Calculated properties

compound & symmetry & functional & average volume per atom [Å³ per atom] & experiment \\
\hline
trigonal BaAlGeH & P3m1 & PBE+D3(BJ) & 20.9 & volume = 21.32 Å³/atom (300 K, diffraction) \\
rhombohedral ordered Sc0.5In0.5N & R3m & PET-OMat-S+D3(BJ) (machine-learned potential) & 15.0 & - \\